First-principles data

ordered Si₁.₅Ge₀.₅C (Cm, no. 8) by GFN1-xTB (tight binding) (remark: without LO-TO splitting) => ω_max(Γ) 756 cm⁻¹
smithsonite (ZnCO3) (R-3c), -1.2% uniaxial strain along [0001] by PET-MAD-S 1.6 (machine-learned potential) (remark: without LO-TO splitting) => ω_max(Γ) 1392 cm⁻¹; vs experimental value: unstrained ZnCO3 (R-3c): highest zone-centre phonon 1408 cm⁻¹ (powder, Raman)
Ti₂W₅ (Fmmm, no. 69) by PET-MAD-S 1.6 (machine-learned potential) (remark: without LO-TO splitting) => ω_max(Γ) 221 cm⁻¹
ordered AlAs₀.₂₅P₀.₇₅ (P4̄3m, no. 215), +1.5% equibiaxial strain in (111) by DFT (PBEsol) (remark: without LO-TO splitting) => ω_max(Γ) 417 cm⁻¹
GaAl₂P₂As (Imm2, no. 44) by MACE-MPA-0 (machine-learned potential) (remark: without LO-TO splitting) => ω_max(Γ) 415 cm⁻¹
ordered AlAs₀.₅Sb₀.₅ (P4̄m2, no. 115) by PET-MAD-S 1.6+D3(BJ) (machine-learned potential) (remark: without LO-TO splitting) => ω_max(Γ) 363 cm⁻¹
Ga₃V₃N₈ (Pm, no. 6) by PET-OMat-S (machine-learned potential) (remark: without LO-TO splitting) => ω_max(Γ) 900 cm⁻¹
CrBr₃, free-standing 2D crystal by DFT (r2SCAN) (remark: without LO-TO splitting) => ω_max(Γ) 314 cm⁻¹
HfTiB2 (Pmc21) by PET-OMat-S (machine-learned potential) (remark: without LO-TO splitting) => ω_max(Γ) 723 cm⁻¹
MgZnZr4O10 (Amm2) by DFT (r2SCAN) (remark: without LO-TO splitting) => ω_max(Γ) 718 cm⁻¹
TiSiO₄ (F4̄3m, no. 216) by rigid-ion Morse (force field) (remark: without LO-TO splitting) => ω_max(Γ) 1057 cm⁻¹
TlBi₂ (P6/mmm, no. 191) by DFT (PBE) (remark: without LO-TO splitting) => ω_max(Γ) 71 cm⁻¹
CdCu3S4 (P3m1) by DFT (LDA) (remark: without LO-TO splitting) => ω_max(Γ) 355 cm⁻¹
B₂NP (R3m, no. 160), -0.8% equibiaxial strain in (112̄0) by PET-MAD-S 1.6 (machine-learned potential) (remark: without LO-TO splitting) => ω_max(Γ) 1029 cm⁻¹
ScCrH₂ (Pmmm, no. 47) by DFT (PBEsol) (remark: without LO-TO splitting) => ω_max(Γ) 1459 cm⁻¹
MgZnTe2 (P-4m2) by DFT (PBEsol) (remark: without LO-TO splitting) => ω_max(Γ) 274 cm⁻¹
stage-1 LiC₆, (0001) in-plane biaxial strain of +3%, no out-of-plane cell relaxation by GFN1-xTB (tight binding) (remark: without LO-TO splitting) => ω_max(Γ) 1188 cm⁻¹; vs experimental value: unstrained LiC6 (P6/mmm): highest zone-centre phonon 1595 cm⁻¹ (Raman)
Bi2SeTe2, sheet by DFT (PBEsol) (remark: without LO-TO splitting) => ω_max(Γ) 159 cm⁻¹
MnCrGe₂ (Fm3̄m, no. 225) by DFT (LDA) (remark: without LO-TO splitting) => ω_max(Γ) 237 cm⁻¹
CdHg₂SeTe₂ (P3m1, no. 156) by DFT (r2SCAN) (remark: without LO-TO splitting) => ω_max(Γ) 164 cm⁻¹
CdSe (F4̄3m, no. 216), lattice fixed to that of CdS by DFT (PBEsol) (remark: without LO-TO splitting) => ω_max(Γ) 210 cm⁻¹; vs experimental value: unstrained CdSe (zincblende, F-43m): zone-centre TO phonon 169 cm⁻¹ (300 K)
ordered Ga₀.₅Al₀.₅P₀.₅Sb₀.₅ (Pmm2, no. 25), (010) in-plane biaxial strain of +2%, no out-of-plane cell relaxation by DFT (PBEsol) (remark: without LO-TO splitting) => ω_max(Γ) 377 cm⁻¹
ordered HfSn₀.₅Si₀.₅O₄ (I4̄m2, no. 119), +3% equibiaxial strain in (001) by DFT (PBE) (remark: without LO-TO splitting) => ω_max(Γ) 895 cm⁻¹
HfSiC₂ (P3m1, no. 156), -1.5% equibiaxial strain in (112̄0) by DFT (r2SCAN) (remark: without LO-TO splitting) => ω_max(Γ) 894 cm⁻¹